First-principles data

Formula & Space group & System & Functional & Remark & Result & measured \\
\hline
WN & P6$_3$mc & - & GGA-PBEsol & - & average volume per atom 11.6 Å3/atom & WN (P-6m2): volume 10.23 Å³/atom (diffraction) \\
PbZnTe2 & Pmn21 & - & LAK & - & computed E$_{gap}$ 0.98 eV & - \\
AlPS4 & I222 & +1.6% biaxial strain in the (001) plane & rev-vdW-DF2 & - & minimum optical phonon frequency ω$_{min}$ at the Γ point (imaginary modes negative) 75.85 cm^-1 & - \\
CSiO$_4$ & P2$_1$ & - & GGA-PBEsol & - & incompressibility 59 GPa & - \\
cubic Ag2O & Pn-3m & - & GGA-PBEsol & without LO-TO splitting & highest optical phonon frequency at Γ 562 cm^-1 & highest zone-centre phonon 540 cm⁻¹ (powder, 300 K, far-infrared absorption) \\
monoclinic WP$_2$ & - & (100) in-plane biaxial strain of -1% & PET-OMat-S (machine-learned potential) & - & average volume per atom 14.7 Å3/atom & unstrained WP2 (C2/m): volume 14.60 Å³/atom (diffraction) \\
ordered SnS$_{1.25}$Se$_{0.75}$ & - & nanosheet, +1% in-plane uniaxial strain perpendicular to the shortest lattice vector, other dimensions fixed & LDA & - & mean distance to the closest neighbouring atom 2.587 angstrom; thickness t measured between outermost atomic centres 3.047 angstrom; shortest center-to-vertex distance in the Sn coordination polyhedron 2.554 angstrom; maximum first-shell Sn–neighbour separation r$_{max}$ 2.674 angstrom & - \\
VMoZn6 & P4/mmm & - & PET-MAD-S 1.6 (machine-learned potential) & - & minimum optical phonon frequency ω$_{min}$ at the Γ point (imaginary modes negative) 127.3 cm^-1 & - \\
La$_4$Ni$_3$B$_6$ & R-3m & - & GGA-PBE & - & formation energy per atom -0.33 eV atom⁻¹ & - \\
Ge3Si5 & Pmm2 & +1.5% biaxial strain in the (001) plane & SevenNet-0 (machine-learned potential) & without LO-TO splitting & highest optical phonon frequency at Γ 376 cm^-1 & - \\
Eu5Sn2As6 & Pbam & - & PBE+U & - & lattice parameter along the a axis 12.52 angstrom; unit cell dimension b 14.00 angstrom; cell parameter along the c axis 4.288 angstrom & a = 12.281, b = 13.941, c = 4.203 Å (150 K, diffraction, on the paper's own axes) \\
NbSiC$_2$ & P6$_3$mc & - & GGA-PBEsol & - & total DOS at the Fermi energy 0.412 states/eV per atom & - \\
TiNb$_2$CN$_2$ & P-3m1 & - & LDA (VWN) & - & electronic DOS in a window of about ±0.2 eV centered on the Fermi energy 0.438 states/eV per atom & - \\
W2S3Se & P3m1 & +3% uniaxial strain along [11-20] & HSE06@PBE & - & computed E$_{gap}$ 1.25 eV & - \\
InSe & - & nanosheet, strained +1.2% along both in-plane axes & GGA-PBE & - & electron affinity 4.64 eV & - \\
RuIr & P4/mmm & - & GGA-PBE & - & average volume per atom 14.1 Å3/atom & - \\
B$_5$P$_3$As$_2$ & R3m & uniaxial [0001] strain of +3%, laterally clamped & HSE06 & - & computed E$_{gap}$ 1.65 eV & - \\
RhAl & P3m1 & - & PET-OMat-S (machine-learned potential) & - & second-order elastic constant C$_{44}$ 35.27 GPa; Hill-averaged Poisson ratio 0.315; longitudinal wave speed c$_L$ in a polycrystal 5.434 km s⁻¹; shear sound speed (polycrystalline) 2.822 km s⁻¹; Debye temperature (elastic) 384.2 K & - \\
Pb$_2$BiNbO$_6$ & P4/mmm & - & revPBE & - & computed E$_{gap}$ 0.00 eV & - \\
As$_2$AlB$_3$N$_6$ & P3m1 & - & PBE+D3(BJ) & - & electronic DOS in a window of about ±0.4 eV centered on the Fermi energy 0.177 states/eV per atom & - \\
In$_2$GaP$_2$As & Imm2 & - & GGA-PBE & - & lattice parameter along the a axis 4.145 angstrom; unit cell dimension b 4.162 angstrom; cell parameter along the c axis 17.74 angstrom; D$_{calc}$ 4.734 g cm⁻³; mean distance to the closest neighbouring atom 2.517 angstrom & - \\
Ta$_2$Mo$_2$CN$_3$ & P4/mmm & under an applied pressure of 8 GPa & LAK & - & average volume per atom 10.5 Å3/atom & - \\
CuAu-type In$_{0.5}$Ga$_{0.5}$As & - & - & revPBE & - & incompressibility 50 GPa & - \\
ordered Ba$_{0.5}$Sr$_{0.5}$RuO$_3$ & P4/mmm & -1% uniaxial deformation along [110] & GGA-PBE & - & average volume per atom 12.8 Å3/atom & - \\
AuCuSn$_2$ & P-6m2 & (0001) in-plane biaxial strain of -1.6% & MACE-MPA-0 (machine-learned potential) & - & elastic strain energy 3.904 meV/atom; direction-averaged in-plane stress σ$_{ip}$ (positive for tension) -1.800 GPa & - \\
MoN & P63/mmc & - & PET-OMAD-S (machine-learned potential) & - & minimum optical phonon frequency ω$_{min}$ at the Γ point (imaginary modes negative) 117.8 cm^-1 & - \\
ordered Sb$_2$Se$_{1.5}$Te$_{1.5}$ & - & nanosheet, strained +4.5% along both in-plane axes & GGA-PBEsol & doubtful: the gap is so narrow that the bands may be inverted & hole effective mass (harmonic mean over directions) 0.495 m_0 & - \\
RuFeBr$_6$ & - & nanosheet, strained +0.8% along both in-plane axes & HSE06 & doubtful & largest atomic spin magnetic moment 3.993 Bohr magnetons & - \\
ordered InSe$_{0.5}$S$_{0.5}$ & P-1 & - & PBE+D3 & doubtful: it includes the strain energy of another functional's geometry & configurational energy (P21/m ordering taken as zero) -0.891 meV/atom & - \\
ZrS$_2$ & P6$_3$mc & - & PBE+D3(BJ) & - & incompressibility 39 GPa & ZrS2 (P-3m1): bulk modulus 32.7 GPa (powder, synchrotron XRD without pressure medium) \\
ScLuAl$_2$O$_6$ & P-3m1 & - & MACE-MPA-0 (machine-learned potential) & - & second-order elastic constant C$_{44}$ 141.8 GPa; Hill-averaged Poisson ratio 0.274; longitudinal wave speed c$_L$ in a polycrystal 7.482 km s⁻¹; shear sound speed (polycrystalline) 4.178 km s⁻¹; Debye temperature (elastic) 623.3 K & - \\
CsCl-type MgY & - & - & GGA-PBEsol & - & electronic DOS in a window of about ±0.2 eV centered on the Fermi energy 1.240 states/eV per atom; mean Fermi velocity ⟨v$_F$⟩ 2.918 10⁵ m/s & - \\